We ran PBEsol on Be2CuGaTe4 (space group I-42m) and found that its directionally averaged hole effective mass (harmonic mean) is 0.232 m_e, its polycrystalline shear modulus in the Voigt-Reuss-Hill approximation is 32.34 GPa, its Young's modulus (Voigt–Reuss–Hill average) is 81.92 GPa, its C11 is 87.89 GPa and its C12 is 43.50 GPa.

We ran HISS on ordered Ga0.2In0.6Al0.2N (space group #160) (-0.75% uniaxial strain along [11-20]) and found that its calculated energy band gap is 1.8 eV.

When AsCaIZn (space group #166) (+3.6% shear strain between [1-100] and [0001]) is calculated with HSE06+D3(BJ), the calculated direct band gap is 1.542 eV.

We ran RS-DDH on ordered Zr0.5Ti0.5O2 (space group #113) (+2% uniaxial strain along [001]) and found that its calculated direct band gap is 3.942 eV. In the lab, unstrained Zr0.5Ti0.5O2 (alloy, Pbcn) shows a band gap of 3.65 eV (diffuse reflectance at room temperature).